Calculated properties

At the HSE level, BaCdPF (space group P4/nmm) shows a theoretical minimum vertical gap between the valence and conduction bands of 1.87 eV.
At the HSE level, Cl4HoNa (space group No. 13) (remark: 4f levels left out) shows a theoretical minimum vertical gap between the valence and conduction bands of 6.29 eV.
At the HSE level, Hf2ZrN4 (space group Cmcm) shows a theoretical minimum vertical gap between the valence and conduction bands of 1.00 eV.
At the HSE level, BiS2 (space group C2/m) shows a theoretical minimum vertical gap between the valence and conduction bands of 1.91 eV and a theoretical band gap with SOC of 1.19 eV. Measurements on it find a band gap of 1.1 eV (monoclinic high-pressure phase, powder, UV-Vis-NIR spectroscopy).
At the HSE level, GaO6Sc3 (space group No. 148) shows a theoretical minimum vertical gap between the valence and conduction bands of 6.37 eV and a theoretical band gap with SOC of 6.26 eV.
According to HSE, Al2O3 (space group No. 60) has a theoretical minimum vertical gap between the valence and conduction bands of 7.50 eV. Measurements on Al2O3 (sapphire, R-3c) find a band gap of 9.25 eV.
According to HSE, CuInSTe (space group No. 9) has a theoretical minimum vertical gap between the valence and conduction bands of 1.11 eV, a crystallographic density Dx of 5.46 g/cm3 and an energy relative to competing phases of 27 meV/atom.
At the HSE level, Cu2GeTeS2 (space group Imm2) shows a theoretical minimum vertical gap between the valence and conduction bands of 1.23 eV and a theoretical band gap with SOC of 1.00 eV.
At the r2SCANh level, Zn3MoN4 (space group Pmn21) shows a theoretical minimum vertical gap between the valence and conduction bands of 3.49 eV, a theoretical band gap with SOC of 3.21 eV, a crystallographic density Dx of 5.99 g/cm3 and an energy relative to competing phases of -127 meV/atom.
At the HSE level, Rb2Se4Te (space group No. 12) shows a theoretical minimum vertical gap between the valence and conduction bands of 1.79 eV and a theoretical band gap with SOC of 1.62 eV.
According to HSE, GePb2Se2Te (space group No. 156) has a theoretical minimum vertical gap between the valence and conduction bands of 0.89 eV and a theoretical band gap with SOC of 0.49 eV.
According to HSE, defect chalcopyrite Ga2HgTe4 (space group No. 82) has a theoretical minimum vertical gap between the valence and conduction bands of 1.53 eV and a theoretical band gap with SOC of 1.22 eV.
According to HSE, Ga4O8Sn (space group No. 12) has a theoretical minimum vertical gap between the valence and conduction bands of 4.09 eV.
At the HSE level, Na3Sc2IrO6 (space group C2/m) shows a theoretical minimum vertical gap between the valence and conduction bands of 4.26 eV and a theoretical band gap with SOC of 3.95 eV.
At the HSEsol level, zinc-blende SZn (space group No. 216) shows a theoretical minimum vertical gap between the valence and conduction bands of 3.29 eV and a crystallographic density Dx of 4.19 g/cm3. In the lab, it shows a band gap of 3.54 eV (β, 300 K) and a density of 4 g/cm³ (sphalerite, specific gravity).
According to r2SCAN+U, monoclinic FeO4P has a theoretical minimum vertical gap between the valence and conduction bands of 3.04 eV.
At the r2SCAN+U level, BaCuO7V2 (space group No. 62) shows a theoretical minimum vertical gap between the valence and conduction bands of 2.51 eV.
At the HSE level, Magnéli phase O9V5 (space group No. 2) shows a theoretical minimum vertical gap between the valence and conduction bands of 1.58 eV, a crystallographic density Dx of 4.67 g/cm3 and an energy relative to competing phases of 15 meV/atom. In the lab, it shows a band gap of 0.2 eV.
According to HSE, RbS8Sc5 (space group No. 12) has a theoretical minimum vertical gap between the valence and conduction bands of 2.70 eV.
According to HSE, AlO3Sc (space group No. 221) has a theoretical minimum vertical gap between the valence and conduction bands of 3.84 eV, a crystallographic density Dx of 4.26 g/cm3 and an energy relative to competing phases of 470 meV/atom. Measurements on AlO3Sc (perovskite, Pnma) find a density of 4.28 g/cm³.
According to HSE, Cs2Mn3S4 (space group No. 72) has a theoretical minimum vertical gap between the valence and conduction bands of 3.59 eV.
According to HSE, CuHfKS3 (space group No. 63) has a theoretical minimum vertical gap between the valence and conduction bands of 1.68 eV and a theoretical band gap with SOC of 1.64 eV. Experiment gives it a band gap of 1.7 eV (powder, diffuse reflectance) and an optical gap of 1.7 eV (roughly, at an unstated temperature, by diffuse reflectance, on a powder).
According to HSE, BaP2Si (space group No. 15) has a theoretical minimum vertical gap between the valence and conduction bands of 1.42 eV, a crystallographic density Dx of 3.83 g/cm3 and an energy relative to competing phases of -12 meV/atom.
According to HSE, Al2Mg3Se6 (space group No. 146) has a theoretical minimum vertical gap between the valence and conduction bands of 3.19 eV.